Calculated properties

* MgZn$_3$O$_4$ in Cmmm, -3.6% uniaxial strain along [100]: GGA-PBEsol theoretical min. direct gap 1.379 eV [measured: Mg0.25Zn0.75O (alloy, wurtzite, P63mc): band gap = 3.8 eV (film, 300 K, optical absorption)]
* Cu$_2$CdGeSe$_3$Te in Cm, -1% uniaxial strain along [010]: r²SCAN (remark: doubtful: the gap is so narrow that the bands may be crossed or inverted) theoretical min. direct gap 0.107 eV